DFT results

- La4NP2Sb (#63): SG4 density of electronic states g(E) within roughly 0.4 eV on either side of the Fermi level 0.203 states/eV per atom
- Sc6S5 (#12), (110)-oriented surface, t_film = 10.3 Å: HSE06 hybrid DFT workfunction 2.9 eV
- Pb3La5Se (#193), Xe(i)^{0}, 36-atom simulation cell, with respect to the elemental phases: r2SCAN meta-GGA energy of formation 4.5 eV
- GaBiO3 (#14), (001)-oriented surface, t_film = 3.8 Å: r2SCAN meta-GGA E_vac − E_VBM 6.2 eV
- Pd3Co (#194): SevenNet-0 (machine-learned potential) formation energy per atom 0.1 eV atom⁻¹
- Pd4Cu3Ga2 (P-3m1), (10-10) surface, 10.9 Å film: HSE06 hybrid DFT calculated VBM–CBM gap 0.0 eV
- Cu3WMo3YO12 (#148): HSE06 hybrid DFT (remark: doubtful) calculated VBM–CBM gap 0.8 eV
- InAs (P42/mnm): HSE06 hybrid DFT a 7.457 Å, cell length c 4.323 Å, D_calc 5.243 g/cc, average nearest-neighbor distance 2.627 Å, smallest interatomic separation 2.627 Å; vs observed: InAs (F-43m): density 5.5 g/cm³ (solid at its melting point)
- BaO6Br2 (#15): DFT (PBEsol) formation energy per atom -0.8 eV atom⁻¹; vs observed: formation enthalpy -752.7 kJ/mol (compiled standard thermochemical table)
- Ni5Ta2 (#15), V(Ni)^{0} (11-fold site), 28-atom cell, Ni-rich growth conditions: rVV10 (remark: doubtful: it includes the strain energy of another functional's geometry) energy of formation 1.3 eV
- ordered Hf0.5Zr0.5N (#59): MACE-MPA-0 (machine-learned potential) formation energy per atom -1.7 eV atom⁻¹
- Ni3Co3Fe2B4 (#38): MACE-MPA-0 (machine-learned potential) cell volume per atom 9 A^3/atom
- SnIn2Te (#122), Bi(Sn), substitution level 1/8: DFT (PBEsol) (remark: doubtful) ΔE_sub 0.1 eV
- Au3Pd2Ca2 (#12): SevenNet-l3i5 (machine-learned potential) incompressibility 78 GPa
- BaAu2BiSb (P4/nmm): r2SCAN meta-GGA density of electronic states g(E) within roughly 0.2 eV on either side of the Fermi level 0.397 states/eV per atom
- Sr3LaTaAl3O12 (Amm2): TM density of electronic states g(E) within roughly 0.4 eV on either side of the Fermi level 0.419 states/eV per atom
- Li2SrSe2 (P-3m1), (11-20) surface, 6.4 Å film: r2SCAN meta-GGA calculated direct band gap 2.941 eV
- CdCu2GeTe4 (#121): HSE06 hybrid DFT calculated energy gap between occupied and unoccupied states 0.709 eV
- ScPdGa (Pnma), (001) surface, 11.2 Å film: r2SCAN+SOC workfunction 4.5 eV
- CuAuNiCoN (#47): DFT (PBEsol) density of electronic states g(E) within roughly 0.4 eV on either side of the Fermi level 0.752 states/eV per atom, spin polarization P close to the Fermi level -38.85 %, highest spin magnetic moment among all atomic sites 1.065 Bohr magnetons, energy of mixing ΔE_mix (reference states: Ni2AuCuN and Co2AuCuN, both in space group P4/mmm) 3.747 meV per atom
- TiNaCs2F6 (#225): HSE06 hybrid DFT highest spin magnetic moment among all atomic sites 0.789 Bohr magnetons
- Ir2RhTe6 (#12), (110)-oriented surface, t_film = 7.9 Å: HISS density of electronic states g(E) within roughly 0.2 eV on either side of the Fermi level 0.372 states/eV per atom
- Cu3Co2Zr3 (#189): EAM (force field) (remark: doubtful: it relaxed to a cell whose proportions differ from the given one's by over 8%) lowest ω_opt(Γ) (< 0 if imaginary) 78.88 cm^-1
- Cs2NiPo2 (Immm): HSE12 calculated direct band gap 1.987 eV, directionally averaged hole effective mass (harmonic mean) 0.510 m0
- Al6Ba5 (#187), Sr(Ba) (16-fold site), substitution level 1/15: HSE06 hybrid DFT density of electronic states g(E) within roughly 0.4 eV on either side of the Fermi level 0.563 states/eV per atom
- In7Ag4Au (#38), Au(In)^{0} (10-fold site), 24-atom simulation cell, with respect to the elemental phases: r2SCAN meta-GGA energy of formation -0.1 eV
- AlInTeS2 (#8): rVV10 me* 0.15 m0
- KCNSe (#57), (010)-oriented surface, t_film = 13.4 Å: DFT (PBEsol) E_vac − E_CBM 2.0 eV
- ErSCl (Pmmn), sheet, 2 layers: PET-OMat-S+D3(BJ) (machine-learned potential) cleavage energy 0.3 J m-2
- Zn5Au2Co (#139), (100)-oriented surface, t_film = 7.9 Å: PET-OMat-S (machine-learned potential) surface formation energy 1.0 J m-2
- Sc6Al2N (Fm-3m), neutral H interstitial, 36-atom cell, from the pure elements: r2SCAN meta-GGA energy of formation -0.7 eV
- Pt2Sn2TiSe10 (#12): rVV10 density of electronic states g(E) within roughly 0.4 eV on either side of the Fermi level 0.289 states/eV per atom